Computed values

1. tetragonal PdO, at 5 GPa: RPBE volume 13 Å³ per atom [expt.: PdO (P42/mmc) at ambient pressure: volume = 12.23 Å³/atom (diffraction)]
2. TiGeO4 (space group Cmmm), in the SnGeO4 lattice: DFT-PBEsol computed band gap 0.9 eV